First-principles data

According to r2SCAN+D4, BaO<sub>5</sub>Tm<sub>2</sub>Zn (space group Pnma, No. 62) has a lattice parameter a of 12.140 angstrom, a length of lattice vector b of 5.628 angstrom and a lattice parameter c of 6.951 angstrom. Measurements on it find a = 12.258, b = 5.684, c = 7.01 Å (diffraction, on the paper's own axes). According to PET-MAD (a learned potential that was trained on r2SCAN), at its own relaxed structure and not DFT's, sodium iodide (NaI) (space group Fm-3m, No. 225) has an E<sub>f</sub> of -1.49 eV per atom. When it is measured, the formation enthalpy is -287.7 kJ/mol (compiled standard enthalpy). According to QSGW, demicheleite-(Br) (BiSBr) (space group Pnma) (on the r2SCAN+rVV10 structure) has a calculated band gap E<sub>g</sub> of 3.25 eV. As measured, BiSBr (Pnma) has a band gap of 1.95 eV (experimental value quoted from Springer Materials). According to r2SCAN-L, C54 titanium disilicide has a lattice parameter a of 4.784 angstrom, a length of lattice vector b of 8.240 angstrom and a lattice parameter c of 8.526 angstrom. Experiment gives it a = 4.8, b = 8.268, c = 8.552 Å (diffraction, on the paper's own axes). According to revPBE, iron(II) bromide (FeBr<sub>2</sub>) (space group P-3m1, No. 164) (remark: it relaxed far from the starting structure) has a lattice parameter a of 3.796 angstrom and a lattice parameter c of 8.653 angstrom. As measured, it has a = 3.74, c = 6.171 Å (hexagonal). According to B3LYP, AsI3 (space group R-3) (on the r2SCAN+rVV10 structure) (remark: it relaxed far from the starting structure) has a calculated band gap E<sub>g</sub> of 3.22 eV. Experimentally, it has a band gap of 2.08 eV (293 K, indirect, optical absorption). According to HSEsol, rock-salt lithium chloride (space group Fm-3m, No. 225) has a C<sub>33</sub> of 65.0 GPa, a C<sub>44</sub> of 27.2 GPa and a C<sub>66</sub> of 27.2 GPa. In the lab, it shows a C44 of 24.95 GPa (single crystal, 300 K). According to r2SCAN0, manganese distannide (MnSn<sub>2</sub>) (space group I4/mcm, No. 140) has a Mn spin moment of 4.24 μ_B. Measurements on it find an ordered moment of 2.33 μB (for Mn). At the rVV10 level, Tl2BiP2S7 (space group C2/c) shows a lattice parameter a of 23.356 angstrom, a length of lattice vector b of 6.756 angstrom, a lattice parameter c of 18.452 angstrom and a unit-cell angle β of 120.59 °. According to r2SCANh, rhombohedral boron carbide (remark: of the electrons alone, at long wavelengths) has a RI of 2.72 and a double refraction of 0.265. Experimentally, it has a refractive index of 3.19 (at 18500 nm). At the PBEsol level, Cu2ZnSnSe4 (space group I-42m) (remark: without LO-TO splitting) shows a highest Γ-point phonon frequency of 223 cm^-1. As measured, Cu2ZnSnSe4 (I-4) has a highest zone-centre phonon of 236 cm⁻¹ (powder, Raman). According to vdW-DF-cx, crednerite (CuMnO<sub>2</sub>) (remark: in its own antiferromagnetic order) has a total magnetic moment per atom of 0.00 μB per atom. According to r2SCAN, CsCl-type CsBr (space group Pm-3m) (on the r2SCAN+D4 structure) (remark: of the electrons alone, at long wavelengths) has a RI of 1.70 and a double refraction of 0.000. In the lab, it shows a refractive index of 1.66. According to PBEsol, terbium diboride (TbB<sub>2</sub>) (space group P6/mmm, No. 191) has an atomic volume of 12.0 Å3/atom. When TbB2 (P6/mmm) is measured, the volume is 12.20 Å³/atom (diffraction). At the HSE06+D3 level, half-Heusler BiLaPd shows a calculated band gap E<sub>g</sub> of 0.49 eV. Experiment gives it a band gap of 0.05 eV (polycrystal, Arrhenius slope of high-temperature resistivity). At the HSE06, corrected for spin-orbit coupling level, half-Heusler HfPdSn shows a calculated band gap E<sub>g</sub> of 0.58 eV.